Calculated properties

At the r²SCAN+rVV10 level, the (0 1 0) surface of K2BC3N3 (No. 43) (t_film = 10.0 Å) shows an electron affinity (EA) of 1.26 eV.
At the r²SCAN+D3(BJ) level, a sheet of ordered W0.75Mo0.25S2 (No. 6) (1L) shows an electron affinity (EA) of 4.07 eV.
At the LDA level, the (0 1 0) surface of ordered Sr0.2Ca0.8O (No. 12) (t_film = 6.8 Å) shows an electron affinity (EA) of 0.83 eV.
At the BEEF-vdW level, the (010) surface of ScGaN2 (C2/m) (7.7 Å film) (remark: doubtful: the cell's symmetry or starting geometry may have kept it from a lower structure) shows an electron affinity (EA) of 4.02 eV.
According to r²SCAN+D4, the (0 1 0) surface of InAlTe3 (No. 14) (t_film = 12.2 Å) has an electron affinity (EA) of 4.60 eV.
At the r2SCAN level, the (1 0 0) surface of sodium aurate (NaAuO2) (No. 63) (t_film = 9.0 Å) shows an electron affinity (EA) of 3.84 eV.
According to r²SCAN+D3(BJ), the (0001) surface of tin sesquiselenide (Sn2Se3) (No. 167) (t_film = 13.0 Å) has an electron affinity (EA) of 4.68 eV.
At the HSE06+D3(BJ) level, a sheet of ordered Hf0.75Ti0.25S0.75Se1.25 (No. 6) (2-layer stack) shows an electron affinity (EA) of 5.16 eV.
At the HSE06 level, the (1 0 0) surface of K2TlPO4 (No. 44) (t_film = 5.7 Å) shows an electron affinity (EA) of 0.55 eV.
According to r2SCAN, the (1 0 0) surface of Ba2Cu2Cd2S5 (No. 12) (t_film = 19.9 Å) has an electron affinity (EA) of 2.26 eV.
According to r²SCAN+rVV10, the (1 0 0) surface of stannous selenide (SnSe) (No. 87) (t_film = 11.4 Å) has an electron affinity (EA) of 3.81 eV. As measured, SnSe (orthorhombic (GeS-type, Pnma)) has an electron affinity of 4.03 eV ((100) face, photoemission plus optical absorption).
At the HSE06 level, the (11-20) surface of ordered Mg0.5Cd0.5Te (No. 160) (t_film = 11.4 Å) shows an electron affinity (EA) of 3.41 eV.
According to r2SCAN, a (110) film of LiCl (about 12 Å thick, with Ag for the outermost Li) has an electron affinity (EA) of 3.88 eV.
According to PBEsol+D3(BJ), the (1 0 0) surface of RbSrCl2Br (No. 127) (t_film = 11.4 Å) has an electron affinity (EA) of 2.34 eV.
At the HSE06 level, the (1 0 0) surface of PtSnS (No. 29) (t_film = 12.2 Å) shows an electron affinity (EA) of 4.49 eV.
According to PBEsol, the (1 0 0) surface of RbGdTe4 (No. 125) (t_film = 13.5 Å) has an electron affinity (EA) of 3.87 eV.
At the r2SCAN level, the (1 0 0) surface of AgCd2AlO4 (No. 121) (t_film = 5.1 Å) shows an electron affinity (EA) of 5.21 eV.
According to LDA, the (1 0 0) surface of Cs2PbF2Cl2 (No. 139) (t_film = 9.7 Å) has an electron affinity (EA) of 1.97 eV.
At the HSE06+D3 level, a sheet of ordered HfS0.5Se1.5 (No. 31) (1L) shows an electron affinity (EA) of 4.86 eV.
At the HSE06 level, the (11-20) surface of In3Al2N2P3 (R3m) (5.7 Å film) shows an electron affinity (EA) of 4.25 eV.
According to HSE06, the (100) surface of Ba2CdB2O6 (C2/m) (8.5 Å film) has an electron affinity (EA) of 1.02 eV.
At the HSE06 level, a sheet of zirconium tungstate (ZrW2O8) shows an electron affinity (EA) of 4.92 eV.
According to HSE06, a sheet of manganese disulphide (MnS2) (No. 164) (1L) (remark: doubtful) has an electron affinity (EA) of 5.35 eV.
At the HSE06 level, the (10-10) surface of InAl2P2As (No. 186) (t_film = 10.4 Å) shows an electron affinity (EA) of 3.71 eV.
At the WC level, the (100) surface of Sr2Sb (I4/mmm) (4.9 Å film) shows an electron affinity (EA) of 0.43 eV.
At the HSE06 level, the (0 1 0) surface of Ga2SeTe2 (No. 9) (t_film = 7.0 Å) shows an electron affinity (EA) of 3.71 eV.
According to HSEsol, the (0 0 1) surface of Ca2WO5 (No. 5) (t_film = 16.1 Å) has an electron affinity (EA) of 1.32 eV.
At the HSE06+D3(BJ) level, a sheet of ordered W0.4Mo0.6S1.2Se0.8 (No. 8) (1L) shows an electron affinity (EA) of 3.92 eV.
At the PBEsol level, the (10-10) surface of MgZn2O3 (No. 164) (t_film = 10.4 Å) shows an electron affinity (EA) of 5.19 eV.
At the HSE06 level, the (010) surface of NaAgN2O4 (Fdd2) (8.3 Å film) shows an electron affinity (EA) of 3.11 eV.
According to MS-B86bl, the (1 1 0) surface of BaSrSi (No. 216) (t_film = 10.9 Å) has an electron affinity (EA) of 2.04 eV.
According to HSE06, the (0 0 1) surface of ordered Ga0.5Al0.5P (No. 11) (t_film = 6.4 Å) has an electron affinity (EA) of 2.92 eV.